First-principles data

SiP (silicon phosphide) (P4₂/m)
functional: r²SCAN
calculated Eg (direct): 1.41 eV
lab value: SiP (Cmc21): band gap = 1.71 eV

Y₂SeI₂ (P3̄m1)
functional: r2SCAN+rVV10
middle principal plasma frequency normalised by the highest: 1
flat-surface absorptance averaged over the solar spectrum: 55 %
light transmittance τv of a layer of thickness 200 nm under daylight illumination: 0.00 %
negative of the ratio of the real to the imaginary part of the permittivity at 555 nm: 0.00
reflectivity R(λ = 555 nm): 24 %
ΔR between polarizations at 555 nm: 27 points